Simulation summary

We ran r2SCAN meta-GGA on triclinic N8Sc3Zr4 in P-1, triclinic and found that its computed band gap is 0.00 eV. We ran r2SCAN+rVV10 on Nd2Te in I4/mmm (remark: 4f levels left out) and found that its computed band gap is 0.00 eV. When orthorhombic CuGaHg2S4 in Pmn21, orthorhombic is calculated with HSE06 hybrid DFT, the computed band gap is 1.07 eV. We ran G0W0 with spin-orbit coupling on orthorhombic AuLa4LiO8 in Cmmm, orthorhombic and found that its computed band gap is 3.79 eV. When wurtzite-stannite Ag2HgSe4Sn (start: HSE06) is calculated with GW (G₀W₀@HSE06), the computed band gap is 0.61 eV. We ran HSE06 hybrid DFT on orthorhombic MgSeTeZn in I212121, orthorhombic and found that its computed band gap is 2.43 eV. When monoclinic Ba2Cu2S3 in C2/m, monoclinic is calculated with r2SCAN+rVV10, the computed band gap is 0.66 eV. When wurtz-stannite Ag2CdS4Si is calculated with evGW0, the computed band gap is 2.56 eV. Experimentally, it has a band gap of 2.56 eV (powder, diffuse reflectance).